First-principles data

Calculations on Rb2NiAuF6 (P4/mmm, No. 123) with r2SCAN+U yield a cell volume per atom of 15.9 Å3/atom.
With r2SCANh, we obtain for LiLu5Ti2O12 (P-1, No. 2) a cell volume per atom of 11.4 Å3/atom.
With DFT (r2SCAN), we obtain for CuGe4P3 (Pc, No. 7) a cell volume per atom of 20.0 Å3/atom.
With DFT (r2SCAN), we obtain for PtIn4 (I4_1/amd, No. 141) a cell volume per atom of 24.4 Å3/atom.
Calculations on HfTa2O6F2 (Cm, No. 8) with DFT (r2SCAN) yield a cell volume per atom of 12.6 Å3/atom.
Calculations on Eu2AlSiO6 (P4/mmm, No. 123) with hybrid DFT (HSE06) yield a cell volume per atom of 10.1 Å3/atom.
With hybrid DFT (HSE06), we obtain for Ba2FeWO6 (P4mm) a cell volume per atom of 13.9 Å3/atom. Experimentally, Ba2FeWO6 (I4/mmm) has a volume of 13.38 Å³/atom (diffraction).
Calculations on CaPbF4 (I41/amd) with DFT (r2SCAN) yield a cell volume per atom of 15.3 Å3/atom.
With DFT (PBE), we obtain for BaRu2O6 (P-31m, No. 162) a cell volume per atom of 15.2 Å3/atom.
With r2SCAN+rVV10, we obtain for Mg3MnS4 (P-43m) a cell volume per atom of 22.3 Å3/atom.
Calculations on lithium tetrathioantimonate (Pmn2_1, No. 31) with DFT (PBEsol) yield a cell volume per atom of 21.5 Å3/atom.
Calculations on Sc2FeSi2 (P4/mbm, No. 127) with DFT (r2SCAN) yield a cell volume per atom of 16.4 Å3/atom.
Calculations on Tl2BiF5 (Cmcm, No. 63) with DFT (r2SCAN) yield a cell volume per atom of 18.8 Å3/atom.
Calculations on cesium silicofluoride (Fm-3m, No. 225) with DFT (r2SCAN) yield a cell volume per atom of 19.5 Å3/atom. Experiment gives Cs2SiF6 (Fm-3m) a volume of 19.52 Å³/atom (diffraction).
Calculations on MgCd2Bi2 (P-3m1, No. 164) with DFT (r2SCAN) yield a cell volume per atom of 28.6 Å3/atom.
With r2SCAN+U, we obtain for double perovskite Ca2FeMoO6 a cell volume per atom of 11.7 Å3/atom. In experiments on it, the volume is 11.52 Å³/atom (diffraction).